{"compound": "modified-fluorite ruthenia", "method": "HSE06", "calculated band gap [eV]": 0.00, "lab value": "RuO2 (P42/mnm): band gap 0 eV (a metal, no gap)"}
{"compound": "GeBiSb3Te7", "space_group": "P3m1", "system": "(0001) in-plane biaxial strain of +0.75%", "method": "PBE0@PBE", "remark": "doubtful: the step to a band edge, which was taken from another method's bands, may not hold here", "calculated smallest direct gap [eV]": 1.085}
{"compound": "Sn2AlTaO6", "space_group": "P4/mmm", "method": "PBEsol", "remark": "doubtful", "mean electron mass [m_e]": 0.39}
{"compound": "beta-trigermanium tetranitride", "method": "PBEsol", "mean electron mass [m_e]": 0.25}
{"compound": "palladium monoselenide", "space_group": "P4_2/m", "method": "PBEsol", "energy of formation [eV/atom]": -0.33}
{"compound": "tetragonal silicon(IV) sulfide", "space_group": "I-42d", "method": "PET-OMat-S+D3(BJ) (machine-learned potential)", "lowest optical phonon at the zone centre (negative if imaginary) [cm⁻¹]": 122.6}
{"compound": "BaTiGe", "space_group": "P4/nmm", "method": "PBE", "volume [Å³/atom]": 32.3}
{"compound": "InBNSb", "space_group": "Cm", "system": "at 0.5 GPa", "method": "r2SCAN+rVV10", "density of states within about 0.2 eV of the Fermi level [states/eV per atom]": 0.308, "mean Fermi velocity [10⁵ m/s]": 7.232}
{"compound": "titanium(IV) oxide", "space_group": "Fd-3m", "system": "(001) in-plane biaxial strain of -1.2%", "method": "PBEsol", "density [g/cm³]": 1.837, "mean distance to the nearest neighbour [Å]": 1.803, "shortest distance from O to its first shell of neighbours [Å]": 1.803, "longest distance from O to its first shell of neighbours [Å]": 1.803, "strain normal to the (001) plane [%]": 1.866, "lab value": "unstrained TiO2 (rutile, P42/mnm): density 4.25 g/cm³"}
{"compound": "hafnium disilicide", "space_group": "Fm-3m", "method": "PBE", "density of states within about 0.2 eV of the Fermi level [states/eV per atom]": 0.752, "mean Fermi velocity [10⁵ m/s]": 5.187}
{"compound": "magnesium telluride", "space_group": "Fm-3m", "system": "ε_[111] = -1%, uniaxial", "method": "PBE+D3(BJ)", "lattice constant a [Å]": 5.864, "density [g/cm³]": 5.005, "mean distance to the nearest neighbour [Å]": 2.932, "shortest distance from Te to its first shell of neighbours [Å]": 2.932, "longest distance from Te to its first shell of neighbours [Å]": 2.932, "mean transverse strain [%]": 0.252, "lab value": "unstrained MgTe (wurtzite, P63mc): density 3.85 g/cm³"}
{"compound": "ZnTiCS", "space_group": "R3m", "method": "PBE", "lattice constant a [Å]": 3.631, "lattice constant c [Å]": 17.70, "density [g/cm³]": 3.879, "mean distance to the nearest neighbour [Å]": 2.040}